Within r2SCAN, Ra2BaWO6 (R-3) is found to have a volume of 17.6 Å^3/atom.
NaCaCo2F7 (Imma, No. 74) was studied in r2SCAN+U, where its volume equals 12.7 Å^3/atom.
RbFeF3 (R-3m) was studied in r2SCAN+rVV10, where its volume equals 14.7 Å^3/atom.
V2FeB6 (P6/mmm, No. 191) was studied in PBE, where its volume equals 7.7 Å^3/atom.
Within PBE+U, MnNbO4 (I41md, No. 109) is found to have a volume of 11.6 Å^3/atom.
Ca2H(BH4)3 (Cm, No. 8) was studied in r2SCAN, where its volume equals 9.1 Å^3/atom.
In the lab, CsCu2Cl3 (Cmcm) shows a volume of 26.35 Å³/atom (diffraction). CsCu2Cl3 (Cmcm, No. 63) was studied in r2SCAN, where its volume equals 25.8 Å^3/atom.
Within PBE, Mn3FeGe4 (R3, No. 146) is found to have a volume of 13.3 Å^3/atom.
Si2O(SO4)3 (P63/m) was studied in r2SCAN, where its volume equals 15.6 Å^3/atom.
Li5BO4 (Pmmn, No. 59) was studied in PBE, where its volume equals 8.2 Å^3/atom.
Within r2SCAN, Cu3FeF6 (P-31m, No. 162) is found to have a volume of 12.9 Å^3/atom.
TiCCl4F4 (P-1, No. 2) was studied in r2SCAN+rVV10, where its volume equals 19.1 Å^3/atom.
Pb2AlBr7 (P31m, No. 157) was studied in r2SCAN+rVV10, where its volume equals 35.0 Å^3/atom.
BaCaMn2O6 (P-62c, No. 190) was studied in r2SCAN+U, where its volume equals 11.9 Å^3/atom.
ZrNbV4 (F-43m, No. 216) was studied in PBE, where its volume equals 15.9 Å^3/atom.
sulfur(IV) chloride (R3m, No. 160) was studied in r2SCAN+D4, where its volume equals 27.3 Å^3/atom.
CsLiHg2Br6 (P32, No. 145) was studied in r2SCAN+rVV10, where its volume equals 32.3 Å^3/atom.
MgPb5 (P63/mmc, No. 194) was studied in r2SCAN, where its volume equals 30.2 Å^3/atom.
Li2SrTiO4 (P63cm, No. 185) was studied in HSE06, where its volume equals 12.9 Å^3/atom.
Within r2SCAN+rVV10, Ti3Te4 (R-3m) is found to have a volume of 25.2 Å^3/atom.
In the lab, CuF2 (P21/c) shows a volume of 11.45 Å³/atom (diffraction). Within HSE06, monoclinic cupric fluoride is found to have a volume of 11.8 Å^3/atom.
TiZn (Fd-3m, No. 227) was studied in r2SCAN, where its volume equals 15.8 Å^3/atom.
Within r2SCAN+rVV10, RbSrBi (P-62m) is found to have a volume of 42.7 Å^3/atom.
Experiment gives AgTaO3 (R3c) a volume of 12.10 Å³/atom (diffraction). AgTaO3 (I4/mcm) was studied in r2SCAN, where its volume equals 12.2 Å^3/atom.
Within r2SCAN, LaTiRuO6 (P42/m, No. 84) is found to have a volume of 12.8 Å^3/atom.
Ba5SrSi2O10 (Fmm2) was studied in r2SCAN, where its volume equals 16.3 Å^3/atom.
EuYON (P4/mmm, No. 123) was studied in r2SCAN, where its volume equals 15.3 Å^3/atom.
Cs2MnWO6 (P-6m2, No. 187) was studied in r2SCAN+U, where its volume equals 18.3 Å^3/atom.
Within HSE06, InAl3P4 (P63mc, No. 186) is found to have a volume of 21.7 Å^3/atom.
Measurements on GdNi (Cmcm) find a volume of 20.66 Å³/atom (diffraction). GdNi (P63/mmc, No. 194) was studied in PBE, where its volume equals 21.9 Å^3/atom.
Within r2SCAN, MnMo2O7 (R-3, No. 148) is found to have a volume of 19.2 Å^3/atom.
Zr2Sb (I4/mmm, No. 139) was studied in r2SCAN, where its volume equals 22.7 Å^3/atom.